Simulation summary

| Crystal | Symmetry | Case | Method | Volume [Å³ per atom] | measured |
|---|---|---|---|---|---|
| mercury silver aluminum sulfide (Hg₂AgAlS₄) | I-42m | - | DFT (LDA) | 22.3 | - |
| D03 triiron silicide | - | - | DFT (LDA) | 10.2 | volume = 11.24 Å³/atom (diffraction) |
| wurtzite beryllium monoxide | P6₃mc | +2% (10-10) biaxial strain | DFT-PBEsol | 7.1 | unstrained BeO (P63mc): volume = 6.90 Å³/atom (diffraction) |
| Mg₃CdTe₂S₂ | Cmm2 | - | vdW-DF3-opt2 | 28.3 | - |